First-principles data

1. RhCr8 (#139): PET-OMat-S (machine-learned potential) volume 12.0 Å³/atom
2. RhMnTiHf (#99): PBEsol volume 14.7 Å³/atom
3. KNaCdSnS4 (I-4): PET-OMat-S+D3(BJ) (machine-learned potential) volume 26.0 Å³/atom
4. Sn3Pd2RhYLa2 (#38): MACE-MPA-0 (machine-learned potential) volume 23.5 Å³/atom
5. Mg3Ca4 (#139): PBEsol volume 32.1 Å³/atom
6. GaCdPd6 (#187): optB86b-vdW volume 15.4 Å³/atom
7. FeBi2F8 (C2/m): r2SCAN volume 14.5 Å³/atom
8. BiHgRbBr6 (#149): r2SCAN volume 39.3 Å³/atom
9. Pt2Pd2CoFe5 (#25): PBEsol volume 12.9 Å³/atom
10. SiTe (silicon monotelluride) (#36): LDA volume 26.7 Å³/atom
11. In2Pd2Sc (#164): PBEsol volume 19.5 Å³/atom
12. HfTaSe (P4/nmm): rVV10 volume 20.7 Å³/atom
13. MnRbP (#129): PBEsol volume 26.6 Å³/atom
14. SnHg2GeAs4 (#82): BEEF-vdW volume 28.9 Å³/atom
15. WNi4 (I4/m): r2SCAN volume 11.4 Å³/atom [observed: volume = 11.67 Å³/atom (diffraction)]
16. SrBaSO (#119): HSE06 volume 25.1 Å³/atom
17. GaIn2N3 (#164): SevenNet-0 (machine-learned potential) volume 12.1 Å³/atom
18. Sc2GaIn3P6 (#21): MS0 volume 25.3 Å³/atom
19. ZnCd4Se4S (#1): PBEsol volume 26.2 Å³/atom
20. V2NiSe4 (#2): MACE-MPA-0 (machine-learned potential) volume 17.7 Å³/atom [observed: V2NiSe4 (C2/m): volume = 17.41 Å³/atom (diffraction)]
21. Au2VNb2 (#139): r2SCAN+SOC volume 16.7 Å³/atom
22. AgIn2PTe2 (I-4m2): PET-OMAD-S (machine-learned potential) volume 30.3 Å³/atom
23. Ni2Co3Fe3 (#69): MACE-MPA-0 (machine-learned potential) volume 11.4 Å³/atom
24. TaTi5N6 (#12): PBEsol volume 9.5 Å³/atom
25. PdCsC2N2Br (#139): PBEsol volume 24.6 Å³/atom
26. ullmannite-type IrSbSe: HSE06 volume 19.7 Å³/atom
27. AgRb2Cl7 (#12): r2SCAN volume 30.4 Å³/atom
28. Pb6SeS5 (P-62m): PBEsol volume 26.5 Å³/atom
29. HfTiW2As4 (Cm): PET-OMAD-S (machine-learned potential) volume 17.0 Å³/atom
30. Al8Cu3Co3Ni2 (#38): r2SCAN volume 12.0 Å³/atom
31. PbAt2 (#166): rVV10 volume 45.3 Å³/atom
32. Zn4BeTe5 (#8): PBEsol volume 26.8 Å³/atom